{"formula": "AlGaB2N4", "sg": "Amm2", "case": "+1% uniaxial strain along [001]", "xc": "PBEsol", "remark": "without LO-TO splitting", "ω_max(Γ) [cm-1]": 937}
{"formula": "anti-CdI2-type Ta2C", "case": "+1% biaxial strain parallel to (0001)", "xc": "SevenNet-0 (machine-learned potential)", "remark": "without LO-TO splitting", "ω_max(Γ) [cm-1]": 555}
{"formula": "PrBiS2Cl2", "sg": "P4mm", "xc": "SevenNet-0+D3(BJ) (machine-learned potential)", "remark": "without LO-TO splitting", "ω_max(Γ) [cm-1]": 310}
{"formula": "Sn2TiSiO8", "sg": "Cmm2", "xc": "SevenNet-0 (machine-learned potential)", "remark": "without LO-TO splitting", "ω_max(Γ) [cm-1]": 775}
{"formula": "PtBi", "sg": "P63/mmc", "case": "on the lattice of PtSn", "xc": "PET-OMAD-S (machine-learned potential)", "remark": "without LO-TO splitting", "ω_max(Γ) [cm-1]": 193}
{"formula": "MoSSe", "sg": "P-6m2", "case": "+6.75% shear strain between [11-20] and [1-100]", "xc": "SevenNet-0+D3(BJ) (machine-learned potential)", "remark": "without LO-TO splitting", "ω_max(Γ) [cm-1]": 431, "expt.": "MoSSe (Janus 2H-type monolayer, P3m1): highest zone-centre phonon 444 cm⁻¹ (monolayer, 10 K, Raman)"}
{"formula": "AgNiAl2", "sg": "R3m", "xc": "EAM (force field)", "remark": "doubtful: it relaxed to a cell whose proportions differ from the given one's by over 8%; without LO-TO splitting", "ω_max(Γ) [cm-1]": 287}
{"formula": "Sr2HfPbO6", "sg": "P4/mmm", "xc": "SevenNet-0 (machine-learned potential)", "remark": "without LO-TO splitting", "ω_max(Γ) [cm-1]": 740}
{"formula": "SnAl2SiO6", "sg": "R3", "xc": "MACE-MPA-0 (machine-learned potential)", "remark": "without LO-TO splitting", "ω_max(Γ) [cm-1]": 758}
{"formula": "BeO", "sg": "P42/mnm", "case": "-1% biaxial strain parallel to (001)", "xc": "PBEsol", "remark": "without LO-TO splitting", "ω_max(Γ) [cm-1]": 971, "expt.": "unstrained BeO (bromellite, P63mc): highest zone-centre phonon 1097 cm⁻¹ (Raman)"}
{"formula": "ordered Sn0.5Si0.5O2", "sg": "Cmmm", "case": "(100) plane strained biaxially by -4.5%, remaining dimensions unchanged", "xc": "PBEsol", "remark": "without LO-TO splitting", "ω_max(Γ) [cm-1]": 959}
{"formula": "BaSrGa4Te8", "sg": "C2", "xc": "PET-OMat-S (machine-learned potential)", "remark": "without LO-TO splitting", "ω_max(Γ) [cm-1]": 221}
{"formula": "Sn4SiGe3N8", "sg": "P1", "xc": "MACE-MPA-0 (machine-learned potential)", "remark": "without LO-TO splitting", "ω_max(Γ) [cm-1]": 677}
{"formula": "rock-salt LaP", "case": "(001) plane strained biaxially by +2.4%, remaining dimensions unchanged", "xc": "PBE", "remark": "without LO-TO splitting", "ω_max(Γ) [cm-1]": 165}
{"formula": "ordered Al0.5Ga0.5N", "sg": "P3m1", "case": "-1% [1-100] uniaxial strain", "xc": "PBE", "remark": "without LO-TO splitting", "ω_max(Γ) [cm-1]": 687}
{"formula": "GaAl2P2As", "sg": "Imm2", "case": "+1.5% shear strain between [001] and [100]", "xc": "GFN1-xTB (tight binding)", "remark": "without LO-TO splitting", "ω_max(Γ) [cm-1]": 397}
{"formula": "Mn2FeNi3", "sg": "Pmmm", "xc": "PET-OMat-S (machine-learned potential)", "remark": "without LO-TO splitting", "ω_max(Γ) [cm-1]": 261}
{"formula": "hcp Cu", "case": "+2% biaxial strain parallel to (0001)", "xc": "PBE", "remark": "without LO-TO splitting", "ω_max(Γ) [cm-1]": 252}
{"formula": "gray tin (Sn)", "xc": "PET-OMAD-S (machine-learned potential)", "remark": "without LO-TO splitting", "ω_max(Γ) [cm-1]": 183, "expt.": "Sn (alpha-Sn, diamond structure, Fd-3m): highest zone-centre phonon 197 cm⁻¹ (film, Raman spectroscopy)"}
{"formula": "WSeTe", "case": "2D form, biaxial strain ε_∥ = +0.5%", "xc": "PBEsol", "remark": "without LO-TO splitting", "ω_max(Γ) [cm-1]": 283}
{"formula": "ordered NaMg0.5Cd0.5", "sg": "P63/mmc", "case": "[1-100] axis strained by +4.5%, remaining dimensions unchanged", "xc": "PBE", "remark": "without LO-TO splitting", "ω_max(Γ) [cm-1]": 185}
{"formula": "L12 Pd3Au", "sg": "Pm-3m", "xc": "LDA", "remark": "without LO-TO splitting", "ω_max(Γ) [cm-1]": 221}
{"formula": "MgZrRuIn", "sg": "P4mm", "xc": "PET-MAD-S 1.6 (machine-learned potential)", "remark": "without LO-TO splitting", "ω_max(Γ) [cm-1]": 288}
{"formula": "ZrCd2", "sg": "P63/mmc", "xc": "SevenNet-l3i5 (machine-learned potential)", "remark": "without LO-TO splitting", "ω_max(Γ) [cm-1]": 223}
{"formula": "PbSn3O8", "sg": "Cmmm", "xc": "MACE-MPA-0 (machine-learned potential)", "remark": "without LO-TO splitting", "ω_max(Γ) [cm-1]": 671}
{"formula": "CsO", "sg": "Immm", "xc": "PBEsol", "remark": "without LO-TO splitting", "ω_max(Γ) [cm-1]": 837, "expt.": "highest zone-centre phonon 742.5 cm⁻¹ (powder, Raman)"}
{"formula": "hexagonal CdSe", "xc": "PBEsol", "remark": "without LO-TO splitting", "ω_max(Γ) [cm-1]": 185}
{"formula": "SrIr2", "sg": "Fd-3m", "xc": "PET-OMAD-S (machine-learned potential)", "remark": "without LO-TO splitting", "ω_max(Γ) [cm-1]": 192}
{"formula": "Cs4PCl", "sg": "P-6m2", "xc": "PET-MAD-S 1.6 (machine-learned potential)", "remark": "without LO-TO splitting", "ω_max(Γ) [cm-1]": 148}
{"formula": "rock-salt SnP", "sg": "Fm-3m", "xc": "PBE+D3(BJ)", "remark": "without LO-TO splitting", "ω_max(Γ) [cm-1]": 141}
{"formula": "CaMn2SbBi", "sg": "P3m1", "xc": "PET-OMat-S (machine-learned potential)", "remark": "without LO-TO splitting", "ω_max(Γ) [cm-1]": 190}
{"formula": "Zr4SiO10", "sg": "R-3m", "xc": "SevenNet-l3i5 (machine-learned potential)", "remark": "without LO-TO splitting", "ω_max(Γ) [cm-1]": 741}